Computed values

tetragonal silver mercury tin telluride (Ag₂HgSnTe₄) (space group I4̄) by r²SCAN+rVV10 -> cell volume per atom 33.3 A^3/atom
hexagonal lithium platinum phosphide (Li₂PtP) (space group P6₃/mmc) by DFT (r2SCAN) -> cell volume per atom 14.4 A^3/atom
Heusler AlCo₂Ta by DFT (r2SCAN) -> crystallographic density D_x 10.42 g/cm3, ΔE vs. competing phases -102 meV per atom, cohesive energy 5.75 eV per atom, DOS at E_F 0.19 per eV per atom
monoclinic AsO₃Sb (space group P2₁/c) by DFT (PBE) -> crystallographic density D_x 4.39 g/cm3, cohesive energy 4.26 eV per atom
half-Heusler GdPtSb by r²SCAN+rVV10 -> crystallographic density D_x 10.95 g/cm3, ΔE vs. competing phases -141 meV per atom, cohesive energy 5.69 eV per atom
BaZrB2O6 (space group C2) by hybrid DFT (HSE06) -> calculated energy gap 4.37 eV
cubic lithium chromium germanide (LiCrGe) (space group F4̄3m) by DFT (PBE) -> net spin moment 1.00 μB/atom
PbLa2Se4 (space group I-42d) by hybrid DFT (HSE06) -> calculated min. direct gap 2.54 eV [experiment: PbLa2Se4 (I-43d): band gap = 1.26 eV (p-type)]
rhombohedral intermetallic Na₂RhCdIn (space group R3m) by r²SCAN+rVV10 -> net spin moment 0.00 μB/atom
cubic potassium silver tantalum oxide (KAgTa₂O₆) (space group Fm3̄m) by DFT (r2SCAN) -> crystallographic density D_x 8.00 g/cm3, cohesive energy 6.24 eV per atom
tetragonal rubidium niobium oxide (RbNbO₃) (space group P4mm) by DFT (r2SCAN) -> crystallographic density D_x 4.64 g/cm3, ΔE vs. competing phases 19 meV per atom, cohesive energy 5.85 eV per atom
rhombohedral ordered LiCd₀.₅Zn₀.₅P (space group R3m) by hybrid DFT (HSE06) -> calculated min. direct gap 1.78 eV, crystallographic density D_x 4.07 g/cm3
PbSe (space group P63/mmc) by r²SCAN+rVV10 -> formation energy -0.51 eV per atom [experiment: PbSe (Fm-3m): formation enthalpy = -102.9 kJ/mol (298 K)]
BeCO3 (space group P213) by hybrid DFT (HSE06) -> calculated energy gap 7.77 eV
monoclinic lithium manganese oxide (LiMnO₂) (space group Cm) by r²SCAN+U+rVV10 -> formation energy -2.12 eV per atom [experiment: LiMnO2 (Pmmn): formation enthalpy = -839.4 kJ/mol (powder, 300 K)]
monoclinic ordered Ge₀.₅Si₀.₅O₂ (space group C2) by hybrid DFT (HSE06) -> calculated min. direct gap 6.23 eV, crystallographic density D_x 2.49 g/cm3, ΔE vs. competing phases 43 meV per atom
orthorhombic Cl₂OSW (space group Imm2) by vdW-DF3-opt2 -> calculated min. direct gap 1.90 eV
monoclinic Cs₂NiO₄ (space group C2/c) by r²SCAN+U -> maximum local moment m_max 0.78 Bohr magnetons, saturation magnetic polarisation J_s 0.15 T
cubic cesium rubidium lutetium chloride (Cs₂RbLuCl₆) (space group Fm3̄m) by DFT (r2SCAN) -> crystallographic density D_x 3.38 g/cm3, ΔE vs. competing phases 24 meV per atom, cohesive energy 3.87 eV per atom
monoclinic cobalt zirconium sulfide (CoZr₄S₈) (space group Pm), double counting: fixed, kelvin: 600 by PBEsol+DMFT at 600 K with a fixed double counting -> percentage of magnetic-ion-derived states at the poorer edge of the DMFT gap E_g, reported as 0 if E_g is zero or set by a wide band 0.0 %
tetragonal KOH·2H₂O (space group P4mm) by r²SCAN+rVV10 -> crystallographic density D_x 1.96 g/cm3, ΔE vs. competing phases -5 meV per atom, cohesive energy 3.61 eV per atom
monoclinic rubidium bromide (Rb₇Br₉) (space group P2/m) by hybrid DFT (HSE06) -> calculated min. direct gap 3.43 eV
monoclinic Br₂P₄S₃ (space group Cm) by r²SCAN+D4 -> formation energy -0.20 eV per atom
cubic manganese titanium silicide (Mn₂TiSi) (space group Fm3̄m) by DFT (r2SCAN) -> maximum local moment m_max 1.33 Bohr magnetons, saturation magnetic polarisation J_s 0.49 T, absolute DOS spin polarization at E_F 100 %